Computed values

| crystal | space group | case | method | result | measured |
|---|---|---|---|---|---|
| YTeCl | Pmmn, no. 59 | - | HSE06 hybrid DFT | calculated energy band gap 1.9 eV | - |
| (C2H4O2)2(Cl2) | P-1, no. 2 | - | r2SCAN+D4 | mean atomic volume 12 Å3/atom | - |
| Pd2B | Pnnm, no. 58 | - | the RPA on formation and cohesion (on PBEsol's orbitals) | formation energy from exact exchange plus RPA correlation (EXX+RPA) -0.26 eV atom⁻¹; cohesive energy in the random-phase approximation 4.45 eV atom⁻¹ | - |
| LuAlO3 | Imma, no. 74 | - | HSE06 hybrid DFT | calculated minimum direct energy gap 6.29 eV | - |
| monoclinic K2SnBr6 | - | - | r2SCAN+rVV10 | mean atomic volume 32 Å3/atom | - |
| TiTaO4 | Cmmm, no. 65 | spin-unpolarized | DFT (PBE) | mean atomic volume 11 Å3/atom | - |
| MgPt(CN)2 | Immm | - | r2SCAN meta-GGA | enthalpy of formation -0.2 eV atom⁻¹ | - |
| Sr3CoO5 | P6_3mc, no. 186 | - | a learned potential, which relaxed it where DFT didn't | MLFF-relaxed volume 16.49 Å3/atom; formation energy ΔEf predicted by a machine-learned interatomic potential (MLIP) for its own relaxed structure -2.421 eV atom⁻¹; energy above hull (E_hull) from relaxation with only a machine learning interatomic potential 86 meV/atom | - |
| RbSr2InBr6 | P21/m | - | r2SCAN+rVV10 | calculated energy band gap 3.9 eV | - |
| MgVSi2O6 | R3, no. 146 | - | r2SCAN+U | magnetic moment per atom 0.0 μB/atom | - |
| NaBi(IO3)4 | P1, no. 1 | - | DFT (PBE) | mean atomic volume 17 Å3/atom | NaBi(IO3)4 (Cc): volume = 15.65 Å³/atom (273 K, diffraction) |
| Ba2Os2Ir2B | Imm2, no. 44 | - | r2SCAN meta-GGA | bulk modulus 116 GPa | - |
| CrHF2 | C2/c | - | r2SCAN+U | D_calc 3.43 g/cm³; energy above the lowest-energy combination of other phases 95 meV/atom | - |
| Cs2CuCoS2Cl | Cccm | - | r2SCAN meta-GGA | enthalpy of formation -1.2 eV atom⁻¹ | - |
| Tl2CuBrF3 | Aea2, no. 41 | - | r2SCAN meta-GGA | spin polarisation of the current along its most favourable direction 0.0 %; maximum altermagnetic splitting ΔE_max 0.00 eV; average AM spin splitting 0.000 eV; energy of the lowest non-altermagnetic order relative to the lowest altermagnetic order -7.3 meV per magnetic atom | - |
| TaSiCl8 | Pm, no. 6 | - | r2SCAN+rVV10 | mean atomic volume 27 Å3/atom | - |
| V3In | P6_3/mmc, no. 194 | - | DFT (PBE) | D_calc 7.05 g/cm³; cohesive energy per atom 4.47 eV atom⁻¹; Fermi-level density of states 1.40 per eV per atom | - |
| Rb2FeI4 | P2_1/m, no. 11 | - | r2SCAN+rVV10 | calculated minimum direct energy gap 0.83 eV | - |
| Tl2HgO2 | P-3m1 | - | DFT (PBEsol) | magnetic moment per atom 0.0 μB/atom | - |
| Na2AuAs | Cmcm | - | r2SCAN+rVV10 | D_calc 6.01 g/cm³; energy above the lowest-energy combination of other phases -76 meV/atom; cohesive energy per atom 2.84 eV atom⁻¹ | - |
| LiRh6P4 | P-6m2, no. 187 | - | r2SCAN meta-GGA | magnetic moment per atom 0.0 μB/atom | - |
| Tl4Pb3Se5 | R-3m, no. 166 | - | HSE06 hybrid DFT | calculated energy band gap 0.2 eV | - |
| ReNCl2F3 | P-1, no. 2 | - | r2SCAN meta-GGA | D_calc 3.71 g/cm³; energy above the lowest-energy combination of other phases 49 meV/atom; cohesive energy per atom 3.94 eV atom⁻¹ | - |
| RbHgNbF6 | F-43m, no. 216 | - | HSE06 hybrid DFT | calculated minimum direct energy gap 3.53 eV | - |
| Ti2VO6 | C2/m, no. 12 | - | r2SCAN+U+rVV10 | enthalpy of formation -3.0 eV atom⁻¹ | - |
| LuOF | P4/nmm, no. 129 | - | vdW-DF-cx | mean atomic volume 13 Å3/atom | - |
| SiH4 | P2_13, no. 198 | - | r2SCAN+D3 | calculated energy band gap 6.9 eV | - |
| LiTcO4 | P2/c, no. 13 | - | r2SCAN meta-GGA | net Bader charge of oxygen -0.90 e | - |
| Ba2Ti2Nb3O9 | P4/mmm, no. 123 | - | r2SCAN meta-GGA | mean atomic volume 13 Å3/atom | - |
| Fe3AlO6 | Pna2_1, no. 33 | - | r2SCAN meta-GGA | calculated minimum direct energy gap 1.62 eV | - |
| delafossite CuCoO2 | R-3m | - | r2SCAN+U | magnetic moment per atom 0.0 μB/atom | - |
| Ca3SnI8 | R-3m, no. 166 | - | r2SCAN+rVV10 | mean atomic volume 40 Å3/atom | - |